First-principles data

Formula	Symmetry	System	experimental value	Functional	Remark	Result
SnSb$_{2}$Te$_{4}$	-	2D form, with +1% equibiaxial strain applied in the sheet plane	-	rVV10	-	electron affinity χ 4.47 eV
In$_{6}$Ga$_{2}$PAs$_{7}$	Pm	Mg dopant on a Ga site (next to 3 As and 1 P), substituted fraction x = 1/4	-	PBEsol	-	substitutional energy 0.23 eV
CoRu	R-3m	(11-20) surface, 5.2 Å film	-	PBEsol	-	work function 4.57 eV
In4Te2SeS	Pm	sheet, 2 layers	-	PBE+D3(BJ)	-	E$_{vac}$ − E$_{VBM}$ 5.33 eV
Sr$_{3}$CaHF$_{7}$	Amm2	neutral F vacancy (site 2 of 5), calculated in a cell of 24 atoms	-	PBEsol	-	average displacement of first-nearest-neighbor atoms away from the defect site 0.001 angstrom; maximum host-atom displacement 0.052 angstrom
MoWMn$_{2}$Co$_{4}$P$_{4}$	Pm	-	-	PBEsol	-	net magnetic moment μ 0.52 μB per atom
AgAl$_{3}$	Cmmm	neutral Ag-on-Al antisite (next to 4 Ag and 8 Al), Ag-rich case, periodic cell with 32 atoms	-	PBE	doubtful: it includes the strain energy of another functional's geometry	E$_{f}$ -0.05 eV
La$_{2}$Pd$_{2}$Cd	P4/mbm	neutral interstitial Pd, calculated in a cell of 30 atoms	-	PBEsol	-	mean density of states in a window of roughly ±0.4 eV centred on E$_{F}$ 0.604 states/eV per atom
(110) B2 TiRu surface	-	10.9 Å slab	-	PBE	-	mean density of states in a window of roughly ±0.2 eV centred on E$_{F}$ 0.717 states/eV per atom
Ga$_{3}$SeS$_{2}$	-	2D form	-	HSE06@PBE	-	electron affinity χ 3.41 eV
Sn2Si4C3Ge3	Pmm2	neutral C interstitial, 24-atom cell, from the pure elements	-	PBE	doubtful: it includes the strain energy of another functional's geometry	E$_{f}$ 1.81 eV
h-TiAl$_{2}$	-	-	a = 3.959, b = 12.094, c = 4.032 Å (diffraction, on the paper's own axes); TiAl2 (I41/amd): density 3.512 g/cm³ (X-ray density)	PBEsol	-	lattice constant a 3.905 angstrom; b-axis lattice constant 12.06 angstrom; c-axis lattice parameter 3.973 angstrom; ρ 3.614 g/cm^3; mean nearest-neighbour distance 2.713 angstrom; shortest interatomic distance 2.699 angstrom